dicalcium plumbide (Ca2Pb) in Fm-3m
functional: PET-OMAD-S (machine-learned potential)
remark: without LO-TO splitting
highest Γ-point phonon frequency: 156 1/cm

hexagonal InGaO3, -0.8% uniaxial strain along [0001]
functional: PET-OMat-S (machine-learned potential)
remark: without LO-TO splitting
highest Γ-point phonon frequency: 637 1/cm

CaSnN2 in R-3m
functional: PET-OMat-S (machine-learned potential)
remark: without LO-TO splitting
highest Γ-point phonon frequency: 768 1/cm

LiAlSi in F-43m, at 10 GPa
functional: PBEsol
remark: without LO-TO splitting
highest Γ-point phonon frequency: 440 1/cm

hexagonal lanthanum oxysulfide, at 2 GPa
functional: PBEsol
remark: without LO-TO splitting
highest Γ-point phonon frequency: 409 1/cm

Ca2Pd2Ag in Immm
functional: PBEsol
remark: without LO-TO splitting
highest Γ-point phonon frequency: 221 1/cm

ordered ZnS0.5Te0.5 in R3m
functional: PBEsol
remark: without LO-TO splitting
highest Γ-point phonon frequency: 298 1/cm

PtRuAgAl in F-43m
functional: PET-OMat-S (machine-learned potential)
remark: without LO-TO splitting
highest Γ-point phonon frequency: 240 1/cm

Heusler ScPd2Ga
functional: PET-OMAD-S (machine-learned potential)
remark: without LO-TO splitting
highest Γ-point phonon frequency: 234 1/cm

LiGa3 in Pm-3m
functional: PET-OMAD-S (machine-learned potential)
remark: without LO-TO splitting
highest Γ-point phonon frequency: 329 1/cm

In2PAs in R-3m
functional: r2SCAN
remark: without LO-TO splitting
highest Γ-point phonon frequency: 218 1/cm

AgMo3 in P4/mmm
functional: PBEsol
remark: without LO-TO splitting
highest Γ-point phonon frequency: 256 1/cm

TaZr2NbN4 in P-6m2
functional: PBEsol
remark: without LO-TO splitting
highest Γ-point phonon frequency: 661 1/cm

fluorite cadmium fluoride in Fm-3m, on the lattice of CaF2
functional: PBEsol
remark: without LO-TO splitting
highest Γ-point phonon frequency: 287 1/cm
experimental value: unstrained CdF2 (Fm-3m): highest zone-centre phonon = 315 cm⁻¹ (300 K, Raman scattering)

InGaBN3 in Imm2
functional: PBEsol
remark: without LO-TO splitting
highest Γ-point phonon frequency: 890 1/cm

niobium phosphide (NbP) in I4_1md
functional: PET-OMAD-S (machine-learned potential)
remark: without LO-TO splitting
highest Γ-point phonon frequency: 372 1/cm
experimental value: highest zone-centre phonon = 389.2 cm⁻¹ (non-centrosymmetric body-centred tetragonal (NbAs type), single crystal, 300 K, polarized micro-Raman)

vacancy-ordered double perovskite rubidium hexachlorostannate, at 1.5 GPa
functional: PBEsol
remark: without LO-TO splitting
highest Γ-point phonon frequency: 315 1/cm
experimental value: Rb2SnCl6 (Fm-3m) at ambient pressure: highest zone-centre phonon = 318.2 cm⁻¹ (single crystal, 295 K, Raman)

BeZn2S2Se in P3m1
functional: PBEsol
remark: without LO-TO splitting
highest Γ-point phonon frequency: 579 1/cm

β-cristobalite SiO2 in I-42d
functional: PBEsol
remark: without LO-TO splitting
highest Γ-point phonon frequency: 1110 1/cm
experimental value: SiO2 (P42/mnm): highest zone-centre phonon = 966.2 cm⁻¹ (Raman)

InBN2 in P-4m2, -3% biaxial strain in the (001) plane, other dimensions held
functional: PBEsol
remark: without LO-TO splitting
highest Γ-point phonon frequency: 936 1/cm

ordered In0.5Al0.5P in P3m1, on the lattice of GaAlP2
functional: PBEsol
remark: without LO-TO splitting
highest Γ-point phonon frequency: 478 1/cm

HfNbCN in I4_1md
functional: PBEsol
remark: without LO-TO splitting
highest Γ-point phonon frequency: 638 1/cm

beta-silicon nitride, started as P63
functional: PBEsol
remark: without LO-TO splitting
highest Γ-point phonon frequency: 1041 1/cm
experimental value: highest zone-centre phonon = 1047 cm⁻¹ (Raman)

dibarium nitride (Ba2N) in R-3m, +2% biaxial strain in the (0001) plane
functional: PBEsol
remark: without LO-TO splitting
highest Γ-point phonon frequency: 308 1/cm